{"compound": "ordoñezite (zinc antimonate)", "method": "HSE06", "calculated E_g (direct) [eV]": 2.85, "calculated E_g (with SOC) [eV]": 2.86, "ρ [g/cm3]": 6.62, "decomposition energy ΔE_d (compound minus competing phases) [meV/atom]": -117, "expt.": "band gap = 3.35 eV (powder, UV-vis diffuse reflectance), band gap = 3.31 eV (single crystal, 295 K, UV-vis absorption edge), density = 6.75 g/cm³ (tetragonal, C4 type)"}
{"compound": "CaTiO3", "space_group": "R-3c", "method": "r2SCAN+U", "calculated E_g (direct) [eV]": 2.96, "expt.": "CaTiO3 (orthorhombic perovskite, Pnma): smallest direct gap = 3.5 eV (Gamma-Gamma, approximate)"}
{"compound": "(123̄0)-oriented Mg₃₈TeSe₃₁S₆ surface", "space_group": "P6̄", "method": "r²SCAN", "surface energy σ [J/m²]": 0.72}
{"compound": "Y3BiO6", "space_group": "P-1", "method": "r²SCAN", "ε_elec from r2SCAN": 4.15}
{"compound": "(101̄1)-oriented LiSrP surface", "space_group": "P6₃/mmc", "system": "slab: large", "method": "the study of adsorption in HSE06+D4 (starting from r2SCAN's structures)", "adsorption energy E_ads of CO calculated using HSE06 with the D4 dispersion correction [eV]": -0.63}
{"compound": "copper barium tin sulfide", "space_group": "I222", "method": "r²SCAN", "formation energy from the elements [eV atom⁻¹]": -0.93}
{"compound": "BaSrIr", "space_group": "P2₁/m", "method": "vdW-DF-cx", "formation energy from the elements [eV atom⁻¹]": -0.14}
{"compound": "MnFe₃Ga", "space_group": "P2₁/m", "method": "r²SCAN", "formation energy from the elements [eV atom⁻¹]": -0.04}